First-principles data

When 4H-GeC (+2% biaxial strain in the (0001) plane, other dimensions held) is calculated with DFT-LDA, the total energy per atom referenced to zero strain is 14.66 meV atom⁻¹ and the mean in-plane stress σ∥ (positive = tensile) is 9.827 GPa.
We ran DFT (PBEsol) on HfTiO4 in P21/c (-1% uniaxial strain along [100]) and found that its longest O bond length in the first coordination shell is 2.090 Å and its avg. transverse strain εT is 0.339 %.
We ran PBE+D3(BJ) on KF in Fm-3m, cubic (remark: without LO-TO splitting) and found that its highest-frequency Γ mode without LO–TO splitting is 183 cm^-1. When it is measured, the highest zone-centre phonon is 185.8 cm⁻¹.
When NbWGe2Si2 in Amm2, orthorhombic is calculated with PET-OMat-S (machine-learned potential), the formation energy per atom is -0.21 eV/atom.
When a 2D sheet of ZrPtS2Se2 (+3% uniaxial strain in its plane, at right angles to a shortest lattice vector, other dimensions held) is calculated with TPSS (remark: doubtful), the electron affinity (EA) is 4.84 eV.
When HfSn2TiO8 in C2/m is calculated with DFT (PBEsol) (remark: without LO-TO splitting), the highest-frequency Γ mode without LO–TO splitting is 762 cm^-1.
When Fe4Co3Ni in Cmmm, orthorhombic (+1.5% shear strain between [100] and [010]) is calculated with DFT (PBEsol), the net magnetization is 2.09 μB/atom.
We ran PET-OMat-S (machine-learned potential) on PdNiSi2 in Pmm2, orthorhombic (-2.25% uniaxial strain along [001]) (remark: doubtful) and found that its total energy per atom referenced to zero strain is 4.583 meV atom⁻¹ and its applied uniaxial stress (σ > 0 for tension) is -5.398 GPa.
We ran r2SCAN+rVV10 on RuNiSi2 in P2_1, monoclinic (+1.6% uniaxial strain along [001]) and found that its calculated bandgap is 0.00 eV.
When ordered SnHg2Se1.5Te1.5 in Cm, monoclinic is calculated with DFT (PBEsol), the cell volume per atom is 25.9 Å3/atom.
We ran DFT-LDA on La3YFe4O12 in Im-3m, cubic (on the lattice of La3YAl4O12) and found that its net magnetization is 0.49 μB/atom.
We ran r2SCAN meta-GGA on MnCo in P-6m2, hexagonal (+1.5% uniaxial strain along [0001]) and found that its density of states within about 0.2 eV of the Fermi energy is 1.329 states/eV per atom, its average vF is 3.179 10⁵ m/s, its total energy per atom referenced to zero strain is 3.520 meV atom⁻¹ and its applied uniaxial stress (σ > 0 for tension) is 7.360 GPa.
When WVSi2 in Pmc21 (on the lattice of WTiSi2) is calculated with DFT-LDA, the net magnetization is 0.04 μB/atom.
When SiZrO4 in I-4m2, tetragonal (-3.6% biaxial strain in the (001) plane, other dimensions held) is calculated with SevenNet-l3i5 (machine-learned potential), the total energy per atom referenced to zero strain is 44.74 meV atom⁻¹ and the mean in-plane stress σ∥ (positive = tensile) is -18.31 GPa.
When AlTaSe4 in I4_1md, tetragonal is calculated with r2SCAN meta-GGA, the formation energy per atom is -0.72 eV/atom.
We ran PET-MAD-S 1.6 (machine-learned potential) on In2PAs in P3m1 and found that its minimum optical phonon frequency ω_min at the Γ point (imaginary modes negative) is 40.62 cm^-1.
We ran HSE06@PBE on CdP2 in Pna2_1, orthorhombic and found that its calculated Eg^dir is 2.348 eV. Experiment gives CdP2 (P43212) a band gap of 2.02 eV (single crystal, 293 K).
When SnGeSiS6 in Cc is calculated with DFT-LDA, the effective mass of electrons is 0.45 m_0.
When TiIr3O8 in Cmmm, orthorhombic is calculated with RPBE (remark: doubtful: it includes the strain energy of another functional's geometry), the formation energy per atom is -1.14 eV/atom.
We ran DFT-LDA on NaBiTe2 in I4_1/amd, tetragonal (+4.5% shear strain between [110] and [001]) (remark: doubtful: the cells may differ in a second way, such as a distortion that only some of them made, so their differences needn't come from the stated change) and found that its calculated bandgap is 0.31 eV.
We ran DFT (PBE) on baddeleyite-type TiO2 in P2_1/c, monoclinic and found that its cell volume per atom is 9.9 Å3/atom. Measurements on it find a volume of 8.68 Å³/atom (diffraction).
We ran DFT (PBEsol) on YInO3 in R3c, rhombohedral and found that its bulk modulus K is 150 GPa.
We ran DFT (PBE) on TiTa4NbC6 in Cm, monoclinic (-1.5% uniaxial strain along [010]) and found that its lattice parameter a is 10.50 Å, its unit-cell edge length b is 3.104 Å, its c lattice constant is 8.922 Å, its D_calc is 11.82 g cm⁻³, its avg. NN distance rNN is 2.204 Å and its shortest C–neighbor distance in the first coordination shell is 2.188 Å.
When CuIn in Pm-3m, cubic (on the lattice of AgIn) is calculated with WC, the density of states within about 0.2 eV of the Fermi energy is 0.450 states/eV per atom and the average vF is 10.99 10⁵ m/s.
When β-brass (CuZn) in Pm-3m, cubic is calculated with DFT (PBE) (remark: without LO-TO splitting), the highest-frequency Γ mode without LO–TO splitting is 195 cm^-1.
We ran DFT-LDA on ordered W0.5Mo0.5S1.5Te0.5 in P3m1, trigonal and found that its harmonic average of the effective mass of holes over crystal directions is 0.876 m_0.
When ordered Ba0.25Sr0.25Ca0.5TiO3 in I4/mmm, tetragonal is calculated with DFT (PBE), the cell volume per atom is 12.1 Å3/atom.
When PbTi2SiO6 in P4/mmm is calculated with r2SCAN meta-GGA, the cell volume per atom is 11.8 Å3/atom.
We ran DFT (PBE) on La2NP in R-3m, rhombohedral (+0.5% biaxial strain in the (0001) plane) and found that its strain perpendicular to the (0001) plane is -0.383 %.
We ran r2SCAN meta-GGA on TlS2VO8 in P-1, triclinic and found that its largest local spin magnetic moment μ_spin is 1.860 μB.
We ran HSE06@PBE on Ga3AlO6 in R3 and found that its calculated bandgap is 4.66 eV. Experiment gives Al0.5Ga1.5O3 (alloy, monoclinic beta, C2/m) a band gap of 5.15 eV (film, XPS energy loss onset).
When GeGa2Te4 in I-4m2, tetragonal (at 3 GPa) is calculated with DFT (PBEsol), the density of states within about 0.2 eV of the Fermi energy is 0.545 states/eV per atom.